Computed values

| Crystal | Space group | Method | Shear modulus [GPa] | Young's modulus [GPa] | Poisson ratio | Density [g/cm³] | Hydrostatic bulk modulus [GPa] | Universal anisotropy index | experiment |
|---|---|---|---|---|---|---|---|---|---|
| cubic MgCo2O4 | Fd-3m | r2SCAN+U | 86.3 | 228 | 0.32 | 5.18 | 215 | 0.89 | - |
| Ag2AlAsS4 | P1 | r2SCAN meta-GGA | 10.8 | 28.7 | 0.32 | 4.09 | 23.2 | 2.2 | - |
| tetragonal La2TiRh3P4 | P-4m2 | r2SCAN meta-GGA | 64.1 | 167 | 0.30 | 7.19 | 141 | 0.14 | - |
| Al3BC3 | P63cm | r2SCAN meta-GGA | 66.8 | 176 | 0.32 | 2.66 | 159 | 2.8 | Al3BC3 (phase not stated): shear modulus 64 GPa (ceramic), Young's modulus 163 GPa (ceramic), density 2.58 g/cm³ (ceramic), bulk modulus 123 GPa (ceramic) |
| orthorhombic LaYRhGe | Amm2 | r2SCAN meta-GGA | 35.3 | 92.0 | 0.30 | 6.98 | 75.7 | 0.25 | - |
| rhombohedral InSnSb | R3m | r2SCAN+rVV10 | 20.5 | 52.4 | 0.28 | 6.76 | 39.5 | 0.32 | - |
| hexagonal LaRh6As4 | P-6m2 | r2SCAN meta-GGA | 58.1 | 158 | 0.36 | 10 | 187 | 0.39 | - |
| VO2 | Cc | r2SCAN+U | 57.7 | 148 | 0.28 | 4.05 | 108 | 0.69 | VO2 (monoclinic M1, P21/c): bulk modulus 194 GPa (single crystal, 300 K, single-crystal XRD equation of state); VO2 (monoclinic, P21/c): density 4.65 g/cm³ (X-ray density) |
| BaFeGe2 | C2/m | r2SCAN meta-GGA | 30.6 | 77.9 | 0.27 | 6.05 | 57.4 | 0.30 | - |
| tetragonal RuZn3 | I4/mmm | r2SCAN meta-GGA | 72.3 | 187 | 0.30 | 9.13 | 152 | 0.86 | - |
| NiAs-type IrSb | - | r2SCAN meta-GGA | 66.9 | 178 | 0.33 | 13.3 | 178 | 0.60 | - |
| tetragonal Y2Ni4ZnAs3 | P-4m2 | r2SCAN meta-GGA | 55.3 | 146 | 0.32 | 7.51 | 136 | 0.45 | - |